{"compound": "Al3GaIn2P6", "space_group": "P31m, no. 157", "method": "GFN1-xTB (tight binding)", "volume [Å³/atom]": 23}
{"compound": "Al", "space_group": "C2/m", "method": "PBE", "volume [Å³/atom]": 16, "experimental value": "Al (Fm-3m): volume 16.41 Å³/atom (diffraction)"}
{"compound": "Ag3Ca3As2P", "space_group": "P-62m, no. 189", "method": "PBE", "volume [Å³/atom]": 21}
{"compound": "Ta2NbCo9", "space_group": "P-3m1", "method": "PET-OMat-S (machine-learned potential)", "volume [Å³/atom]": 12}
{"compound": "AlGa2In2Sb5", "space_group": "R3m, no. 160", "method": "PET-MAD-S 1.6 (machine-learned potential)", "volume [Å³/atom]": 31}
{"compound": "CoPd", "space_group": "Pmmn", "method": "MEAM (force field)", "remark": "doubtful: it relaxed to a cell whose proportions differ from the given one's by over 8%", "volume [Å³/atom]": 13}
{"compound": "Sn2HfSe6", "space_group": "C2/m, no. 12", "method": "MACE-MPA-0+D3(BJ) (machine-learned potential)", "volume [Å³/atom]": 25}
{"compound": "Bi2Li2Se3S", "space_group": "Imm2, no. 44", "method": "PET-OMAD-S (machine-learned potential)", "volume [Å³/atom]": 23}
{"compound": "Sn3Si", "space_group": "Fmm2", "method": "r2SCAN", "volume [Å³/atom]": 33}
{"compound": "In2GaPAs2", "space_group": "I-4m2, no. 119", "method": "PBE", "volume [Å³/atom]": 27}
{"compound": "Sn3GaZr5", "space_group": "P6_3/mcm, no. 193", "method": "r2SCAN", "volume [Å³/atom]": 21, "experimental value": "volume 21.21 Å³/atom (diffraction)"}
{"compound": "TiTaSi4", "space_group": "Amm2", "method": "PBE", "volume [Å³/atom]": 15}
{"compound": "GaAl3O6", "space_group": "R-3", "method": "PET-MAD-S 1.6 (machine-learned potential)", "volume [Å³/atom]": 9}
{"compound": "InAlGa2O6", "space_group": "R3", "method": "SevenNet-l3i5 (machine-learned potential)", "volume [Å³/atom]": 10}
{"compound": "NiPd2PtSiGe3", "space_group": "Pm, no. 6", "method": "PET-OMat-S (machine-learned potential)", "volume [Å³/atom]": 16}
{"compound": "HInO2", "space_group": "Pmn2_1, no. 31", "method": "r²SCAN+rVV10", "volume [Å³/atom]": 10, "experimental value": "volume 9.80 Å³/atom (diffraction)"}
{"compound": "GaNi2Sb", "space_group": "Pmn2_1, no. 31", "method": "PBEsol", "volume [Å³/atom]": 15}
{"compound": "AlNi4La", "space_group": "P-6m2, no. 187", "method": "PET-OMat-S (machine-learned potential)", "volume [Å³/atom]": 15}
{"compound": "cristobalite-type aluminium phosphate", "space_group": "I-4, no. 82", "method": "PBE", "volume [Å³/atom]": 16, "experimental value": "AlPO4 (P3121): volume 12.86 Å³/atom (diffraction)"}
{"compound": "WC-type vanadium nitride", "method": "PET-OMat-S (machine-learned potential)", "volume [Å³/atom]": 9, "experimental value": "VN (Fm-3m): volume 8.79 Å³/atom (diffraction)"}
{"compound": "InGaAl3B3N8", "space_group": "Pm", "method": "rev-vdW-DF2", "volume [Å³/atom]": 9}
{"compound": "Ba3P4", "space_group": "Fdd2", "method": "PBE", "volume [Å³/atom]": 30, "experimental value": "volume 29.74 Å³/atom (diffraction)"}
{"compound": "rock-salt titanium carbide", "space_group": "Fm-3m, no. 225", "method": "AM05", "volume [Å³/atom]": 10, "experimental value": "volume 10.13 Å³/atom (diffraction)"}
{"compound": "HfZrSe2Te2", "space_group": "Pm", "method": "PBE+D3(BJ)", "volume [Å³/atom]": 26}
{"compound": "ZnCdTe2", "space_group": "P3m1, no. 156", "method": "PET-OMat-S+D3(BJ) (machine-learned potential)", "volume [Å³/atom]": 31}
{"compound": "AlGaAsP", "space_group": "Cm, no. 8", "method": "PBEsol", "volume [Å³/atom]": 21}
{"compound": "FeCo3PdNi3", "space_group": "P-4m2", "method": "PET-OMat-S (machine-learned potential)", "volume [Å³/atom]": 12}
{"compound": "TiMoN2", "space_group": "P-3m1", "method": "PET-MAD-S 1.6 (machine-learned potential)", "volume [Å³/atom]": 10}
{"compound": "CuMg3O4", "space_group": "Pm-3m, no. 221", "method": "PBE", "volume [Å³/atom]": 10}
{"compound": "PtLa2O4", "space_group": "I4/mmm, no. 139", "method": "MACE-MPA-0 (machine-learned potential)", "volume [Å³/atom]": 15}
{"compound": "WMoS4", "space_group": "P-6m2", "method": "PBE+D3(BJ)", "volume [Å³/atom]": 17}
{"compound": "AlInSbAs", "space_group": "Pmm2, no. 25", "method": "PET-OMat-S (machine-learned potential)", "volume [Å³/atom]": 30}